Bi3 S2 Sc6 Te1 in C2/m
functional: r²SCAN
transverse elastic wave velocity in the polycrystal: 2.623 km s⁻¹
elastic Debye temperature θD: 303.0 K

Al2 Ru3 Ta1 Ti4 in P4mm, (110) slab, 4.3 Å film
functional: BEEF-vdW
workfunction: 4.41 eV

Ag2 Hg1 Se2 Sn1 Te2 in Fmm2
functional: r²SCAN
density of states N(E) averaged over approximately EF ± 0.4 eV: 0.123 states/eV per atom

Tl2WCl4Br2 in C2/m, (110) surface, 11.4 Å film
functional: HSE
remark: doubtful
theoretical min. direct gap: 0.638 eV

ordered Cd0.8Hg0.2Se in I-4m2, (100) slab, 8.6 Å film
functional: GGA-PBEsol
theoretical min. direct gap: 1.113 eV

IrAlO4 in I41md
functional: HSE
density of states N(E) averaged over approximately EF ± 0.4 eV: 0.168 states/eV per atom

rock-salt NaCl in Fm-3m, (001) surface, 11.2 Å film
functional: r²SCAN
theoretical energy gap: 5.96 eV
experimental value: bulk NaCl (Fm-3m): band gap = 8.5 eV

Au2 In2 Pd3 in R-3m, Au-site Co (CoAu), 1 in 8
functional: r²SCAN
cell length a: 4.546 Å
lattice parameter c: 20.22 Å
average distance from the impurity site to the 11 nearest atoms: 2.838 Å
relative variation of the volume per atom: -1.330 %

Bi3 Ca5 in P63/mcm, Bi-site As (AsBi), 1 in 12
functional: GGA-PBEsol
density of states N(E) averaged over approximately EF ± 0.4 eV: 0.319 states/eV per atom

CrMnAl2 in P4mm, (110) surface, 10.2 Å film
functional: GGA-PBEsol
density of states N(E) averaged over approximately EF ± 0.2 eV: 0.672 states/eV per atom

ordered Ba1.5Sr1.5TaN3 in Pm
functional: SG4
remark: doubtful: it includes the strain energy of another functional's geometry
mixing energy relative to Sr3TaN3 and Ba3TaN3 in the Cmcm structure: 17.74 meV atom⁻¹

Cl6 Cs1 In1 V1 in P312, (11-20) slab, 6.5 Å film
functional: LDA
remark: not the ground state; doubtful: it includes the strain energy of another functional's geometry
specific surface energy: 0.31 J/m^2

O5 Sc6 in C2/m, (010) slab, 4.7 Å film
functional: GGA-PBEsol
density of states N(E) averaged over approximately EF ± 0.2 eV: 0.717 states/eV per atom

B1 Pd6 Zn2, film, in (111) orientation,, about 9 Å thick (on the ordered crystal's own axes), with Ni for the outermost Pd
functional: HSE12s
remark: doubtful
density of states N(E) averaged over approximately EF ± 0.2 eV: 0.214 states/eV per atom

ε-indium sulfide, S-site Br (BrS), 1 in 18
functional: GGA-PBEsol
substitution energy E_sub: 0.18 eV

Ag5 Ti1 in P4/mmm
functional: GGA-PBEsol
K0: 123 GPa

ordered GaP0.6As0.4 in Imm2, (100) slab, 7.8 Å film
functional: r²SCAN+D4
remark: doubtful: it includes the strain energy of another functional's geometry
specific surface energy: 0.95 J/m^2

cubic K2LiAlH6, neutral H-site vacancy (VH), 40-atom cell
functional: vdW-DF2
total magnetization of the cell: 1 μB
maximum site-projected spin moment: 0.344 μB

Cl1 Mn1 O3 Sr2 in P4/nmm, (100) slab, 3.9 Å film
functional: r²SCAN
remark: doubtful: the result may have an error that comes from the set-up or the analysis
maximum site-projected spin moment: 3.289 μB

Ga4 Sc1 Ti2 in I4/mmm, (101) slab, 8.3 Å film
functional: GGA-PBEsol
density of states N(E) averaged over approximately EF ± 0.2 eV: 0.910 states/eV per atom

T′-La2CuO4 in I4/mmm, Cl substituting for O (4-fold site), 1 in 20
functional: HSE
density of states N(E) averaged over approximately EF ± 0.4 eV: 0.078 states/eV per atom

PtAg in P-3m1, (0001) surface, 9.5 Å film
functional: HSE
density of states N(E) averaged over approximately EF ± 0.2 eV: 0.422 states/eV per atom

Bi1 F2 Sr2 in I4/mmm, (101) slab, 15.5 Å film
functional: HSEsol
theoretical energy gap: 0.00 eV

Hg1 Li2 S3 Sn1 Te1 in Cm
functional: SG4
formation energy per atom: -0.61 eV atom⁻¹

La1 O2 in Immm, (100) slab, 11.1 Å film
functional: BLYP
E_vac − E_VBM: 3.12 eV

Co1 Ga1 Zr1 in P-62m
functional: GGA-PBEsol
density of states N(E) averaged over approximately EF ± 0.4 eV: 0.706 states/eV per atom

Ba3 Cr1 Nb2 O9 in P-3m1
functional: GGA-PBEsol
average volume per atom: 13.0 Å^3/atom

Ir1 Nb2 Rh1 in P4/mmm, Rh-site Ni (NiRh), 12.5% Ni
functional: r²SCAN
density of states N(E) averaged over approximately EF ± 0.4 eV: 0.779 states/eV per atom

TiPtGe2 in Pmc21, (010) surface, 12.9 Å film
functional: r²SCAN
specific surface energy: 1.41 J/m^2

Al2 In1 N3 in Cc, (010) slab, 14.6 Å film
functional: HSE
specific surface energy: 1.98 J/m^2

La4 Lu1 O9 Sc1 in Cm, O-site N (NO) (site 1 of 9), 1 in 18
functional: HSE
cell length a: 19.01 Å
b-axis lattice constant: 3.951 Å
lattice parameter c: 6.443 Å
d_avg (doped site to nearest atom): 2.349 Å
relative variation of the volume per atom: 0.794 %

Sr2Ca2SiGe in Imma
functional: HSE03
theoretical energy gap: 0.72 eV